DFT results

Compound & Symmetry & System & Theory & Remark & Result & measured \\
\hline
Tl2MnSnSe4 & I-42m & - & PBEsol+U & - & maximum spin magnetic moment on a single atom 4.534 μ_B & - \\
intermetallic Lu$_{3}$ScZn$_{2}$In$_{2}$ & I4mm, no. 107 & - & DFT-PBEsol & - & incompressibility 73 GPa & - \\
InS & P-6m2 & - & PET-OMAD-S+D3(BJ) (machine-learned potential) & - & directionally averaged lattice thermal conductivity κ$_{L}$ at 300 K 8.619 W/m·K; in-plane (⊥ c) lattice thermal conductivity at 300 K 12.02 W/m·K; κ$_{ph}$ ∥ c at 300 K 1.812 W/m·K; isotopically pure lattice thermal conductivity κ$_{pure}$ at 300 K, averaged over x, y and z 8.689 W/m·K & - \\
Hf2Ti2N3 & Imm2 & - & OFR2 & - & calculated bandgap 0.0 eV & - \\
CoSi & C2/m & - & DFT-PBEsol & doubtful: it relaxed to a cell whose proportions differ from the given one's by over 8%; without LO-TO splitting & highest optical phonon frequency at Γ 432 cm^-1 & CoSi (P213): highest zone-centre phonon 420 cm⁻¹ (single crystal, infrared reflectivity) \\
Cu3Au-type PtCu$_{3}$ & - & +1.2% biaxial strain in the (001) plane & DFT-PBEsol & - & lowest optical phonon frequency at Γ (imaginary shown as negative) 138.0 cm^-1 & - \\
Ga4P2AsSb & P-4m2 & - & DFT (r2SCAN) & - & lowest optical phonon frequency at Γ (imaginary shown as negative) 60.85 cm^-1; directionally averaged lattice thermal conductivity κ$_{L}$ at 300 K 27.55 W/m·K; in-plane (⊥ c) lattice thermal conductivity at 300 K 30.30 W/m·K; κ$_{ph}$ ∥ c at 300 K 22.04 W/m·K; isotopically pure lattice thermal conductivity κ$_{pure}$ at 300 K, averaged over x, y and z 28.27 W/m·K & - \\
Zr$_{4}$CN & Cmmm, no. 65 & - & DFT (r2SCAN) & without LO-TO splitting & highest optical phonon frequency at Γ 589 cm^-1 & - \\
rhombohedral potassium niobium oxide & R3m, no. 160 & +2% biaxial strain in the (11-20) plane & DFT-PBEsol & - & static dielectric constant κ 33 & unstrained KNbO3 (perovskite, Amm2): static permittivity 700 (298 K) \\
SnGeSi & P-3m1, no. 164 & - & DFT (r2SCAN) & - & mean density of states in a window of roughly ±0.2 eV centred on E$_{F}$ 0.022 states/eV per atom & - \\
gallium aluminum nitride (GaAl$_{2}$N$_{3}$) & Imm2, no. 44 & at 10 GPa & DFT-PBEsol & - & static dielectric constant κ 9 & - \\
ScSnIO$_{6}$ & P312, no. 149 & - & HISS & - & lowest optical phonon frequency at Γ (imaginary shown as negative) 31.00 cm^-1 & - \\